According to DFT (r2SCAN), the (10-10) kagome FeSn surface (P6/mmm) has a work function of 4.32 eV. In experiments on FeSn (hexagonal kagome (alternating Fe3Sn and Sn2 layers), P6/mmm), the work function is 4.1 eV (film, (0001) face, secondary electron cut-off photoemission).
According to DFT (r2SCAN), the (110) D03 FeCo3 surface has a work function of 4.84 eV.
At the DFT (r2SCAN) level, the (21-30) NbWFe4 surface (P63mc) shows a work function of 4.14 eV.
According to DFT (r2SCAN), the (221) surface of PrTh3 (Pm-3m) has a work function of 3.25 eV.
At the DFT (r2SCAN) level, the (0001) surface of Rh2CCl2 (P-3m1) shows a work function of 6.12 eV.
At the DFT-PBEsol level, the (110) surface of ReTc3 (Pm-3n) shows a work function of 4.67 eV.
At the DFT (r2SCAN) level, the (001) VMo surface (Imma) shows a work function of 4.71 eV.
According to DFT (r2SCAN), the (131) TiMn8Ir5 surface (Cmmm) has a work function of 4.26 eV.
According to DFT (r2SCAN), the (210) MnCo2P surface (Fm-3m) has a work function of 4.13 eV.
According to DFT (r2SCAN), the (410) Mn3Pd4In surface (Pmma) has a work function of 4.51 eV.
At the DFT (r2SCAN) level, the (201) Ti4MnIn2Al surface (P4/mmm) shows a work function of 4.16 eV.
At the DFT (r2SCAN) level, the (101) surface of Mn5BeB2 (I4/mcm) shows a work function of 4.19 eV.
According to r2SCAN+rVV10, the (111) AgSbSe surface (P-1) has a work function of 4.61 eV.
At the DFT (r2SCAN) level, the (10-10) HfTa2Co9 surface (P-3m1) shows a work function of 4.22 eV.
At the DFT (r2SCAN) level, the (21-31) β-Nb2C surface shows a work function of 3.70 eV.
At the DFT (r2SCAN) level, the (20-25) surface of Y2Co3Ru (R-3m) shows a work function of 3.20 eV.
At the DFT (r2SCAN) level, the (111) surface of Ni9Sn (P4/m) shows a work function of 4.39 eV.
At the DFT (r2SCAN) level, the (10-10) MgTi2Se3 surface (P63/mmc) shows a work function of 3.79 eV.
According to DFT (r2SCAN), the (001) CaLuCo2C2 surface (P-4m2) has a work function of 2.49 eV.
At the DFT (r2SCAN) level, the (110) Mn2Co2Al3 surface (I4/mmm) shows a work function of 4.69 eV.
According to DFT (r2SCAN), the (011) SnGe surface (Pnnm) has a work function of 4.48 eV.
At the DFT (r2SCAN) level, the (100) surface of Nb2N3 (Pnma) shows a work function of 5.41 eV.
At the DFT-PBEsol level, the (010) Co2Ni2PdAs surface (Cmcm) shows a work function of 4.44 eV.
At the DFT (r2SCAN) level, the (10-14) Cu3Co3Se8 surface (R-3m) (NSP calculation) shows a work function of 5.31 eV.